GeTe [Cmc21] was studied in r2SCAN+rVV10, where its density ρ equals 6.21 g/cm3, its E_hull (compound itself excluded from the hull) equals 33 meV/atom and its cohesive energy equals 3.32 eV/atom. Experimentally, GeTe (R3m) has a cohesive energy of 589 kJ/mol (heats of formation). Experimentally, GeTe (rhombohedral, R3m) has a density of 6.19 g/cm³. Na4BaBi2 [R-3m] was studied in r2SCAN+rVV10, where its ΔH_f equals -0.69 eV/atom. Within r2SCAN+rVV10, orthorhombic Y3AlC3 [Pmma] is found to have a ħω_p (largest principal component) of 3.79 eV and an in-plane averaged ω_p of 3.72 eV. Within r2SCAN+rVV10, RbTlCl2 [R-3m] is found to have a density ρ of 4.45 g/cm3 and a cohesive energy of 3.18 eV/atom. orthorhombic Sr6GaGe [Amm2] was studied in linear response in PBEsol, where its λ equals 0.38. Cs2CrCl6 [I4/mmm] was studied in r2SCAN+rVV10, where its ΔH_f equals -1.83 eV/atom. Within r²SCAN, monoclinic Hg2Si2O5 [C2] is found to have a highest Γ-point phonon frequency without LO–TO splitting of 1124 cm^-1, a phonon frequency ω of the strongest Raman-active mode with 120 < ω < 400 cm⁻¹ of 200 cm^-1, a Raman scattering efficiency of the strongest peak in the 120–400 cm⁻¹ range of 274.8 10⁻⁹ per cm and steradian, a total Raman scattering efficiency in the 120–400 cm⁻¹ range (excluding LO modes) of 321.1 10⁻⁹ per cm and steradian and an area fraction of the most intense Raman band in the 120–400 cm⁻¹ range among all bands above 50 cm⁻¹ (excluding longitudinal modes) of 21 %. Within r2SCAN+rVV10, monoclinic Pt5Bi8I3 [C2/m] is found to have a ΔH_f of -0.30 eV/atom. Within GGA-PBEsol, SrAl2 [Imma] is found to have a ρ_max/ρ_min over crystal directions of 2.35, an e-ph-limited resistivity at 300 K, minimised over current direction of 19.18 micro-ohm cm, an electrical resistivity of a square nanowire 8 nm wide at 300 K of 43.8 micro-ohm cm, a Drude relaxation time at 300 K of 23.7 fs, a plasma frequency (PBEsol) of 2.71 eV and a resistivity due to phonon scattering at 77 K, calculated with Ziman's formula of 3.76 micro-ohm cm. Within r²SCAN, cubic Cu3TiTe4 [P-43m] is found to have an intrinsic resistivity at 300 K of 125.6 micro-ohm cm. SrHF [P-62m] was studied in optB86b-vdW, where its density ρ equals 3.97 g/cm3 and its E_hull (compound itself excluded from the hull) equals 25 meV/atom. cubic cuprous chloride [Fm-3m] was studied in r2SCAN+rVV10, where its cell volume per atom equals 16.1 A^3/atom. In the lab, CuCl (P63mc) shows a volume of 21.25 Å³/atom (diffraction). monoclinic cadmium selenocyanate [C2/m] was studied in HSE, where its computed VBM–CBM gap equals 3.70 eV. tetragonal MnTlAs [P4/nmm] was studied in r2SCAN+rVV10, where its density ρ equals 7.83 g/cm3, its cohesive energy equals 3.25 eV/atom and its electronic DOS g(E_F) equals 0.127 per eV per atom. rhombohedral Cs4Na3Ac7O14 [R-3m] was studied in r²SCAN, where its magnetic moment per atom equals 0.00 Bohr magnetons per atom. Within HSE, Ga2Si3O7 [Cmc21] is found to have a computed direct gap E_g^dir of 1.47 eV. rhombohedral Ho3O4Cl [R-3m] was studied in r2SCAN+D4, where its density ρ equals 8.11 g/cm3. Li3Y2Co9O18 [C2/m] (species: O2, start: crystal) was studied in r²SCAN, where its mass loss as O2 in the first decomposition step equals 1.0 %. Within r2SCAN, of the electrons alone, at long wavelengths, tetragonal actinium oxyiodide [P4/nmm] is found to have a double refraction of 0.081 and an index of refraction of 2.078. Within r²SCAN, cubic Ca2RhH6 [Fm-3m] is found to have an electron-phonon-coupling-weighted log-average phonon energy of 60.5 meV and a twice the first moment of the Eliashberg function α²F(ω) in r2SCAN of 3105 meV². tetragonal lithium fluoroborate [I-4] (temperature: 300) was studied in PET-MAD, anharmonic (SCPH), static frequency at 300 K, on a structure that the potential relaxed and DFT didn't, where its lowest static optical phonon frequency at Γ (SCPH, ML potential, 300 K) equals 46 cm^-1. Within r²SCAN, rhombohedral Cs2Nb3TcO12 [R3m] is found to have a magnetic moment per atom of 0.00 Bohr magnetons per atom. ScIrSn4 [I4/mcm] was studied in r2SCAN, for the best-conducting or the mean polarisation, where its energy of the lowest-lying plasmon mode for the most conducting or the mean polarization equals 15.07 eV. Within r2SCAN+rVV10, cubic Tl4HfSe4 [P-43m] is found to have a cell volume per atom of 31.8 A^3/atom. In the lab, Tl4HfSe4 (P-1) shows a volume of 28.61 Å³/atom (296 K, diffraction).